crystal	symmetry	system	observed	theory	remark	calculated VBM–CBM gap [eV]
In7P5Sb2	R3m	-	-	HSE06	-	0.00
n = 3 Ruddlesden–Popper Ti3Sr4O10	-	+0.8% biaxial strain in the (110) plane	Ti3Sr4O10 (I4/mmm): band gap 3.39 eV (film, 49.3 nm, in the basal plane, ellipsometry and reflectivity)	HSE06	-	3.27
TaMnIr2	P4/mmm	-	-	HSE06	doubtful: it relaxed to a cell whose proportions differ from the given one's by over 8%	0.00
CaCdZn2S4	Amm2	+1.5% uniaxial strain along [100], other dimensions held	-	r²SCAN	-	2.12
NbZrGeS6	P3m1, #156	-	-	LDA	-	0.00
PtRh2ScB	P4/mmm, #123	on the lattice of ScRh2NiB	-	MS0	-	0.00
CdZn3C4N8	R-3m, #166	-	-	DD-r²SCANH	-	4.03
Zn2CaP2	P-3m1, #164	+3% uniaxial strain along [11-20]	-	DD-PBE0	-	1.02